Simulation summary

Mo₂Ni₉Ti (R3m) | PET-OMat-S (machine-learned potential) (remark: without LO-TO splitting) | highest-frequency Γ mode without LO–TO splitting: 267 cm^-1
wurtzite gallium(III) arsenide, -2.25% uniaxial strain along [11-20], other dimensions held | r²SCAN (remark: without LO-TO splitting) | highest-frequency Γ mode without LO–TO splitting: 280 cm^-1; vs measured: GaAs (P63mc): highest zone-centre phonon = 267 cm⁻¹ (nanostructure, Raman scattering at room temperature)
wurtzite magnesia, +3% biaxial strain in the (11-20) plane | MACE-MPA-0 (machine-learned potential) (remark: without LO-TO splitting) | highest-frequency Γ mode without LO–TO splitting: 496 cm^-1; vs measured: unstrained MgO (rocksalt, Fm-3m): highest zone-centre phonon = 401 cm⁻¹ (powder, IR absorption)
carbon (C), two-dimensional structure, -0.8% biaxial strain in its plane | LCBOP (force field) (remark: without LO-TO splitting) | highest-frequency Γ mode without LO–TO splitting: 1591 cm^-1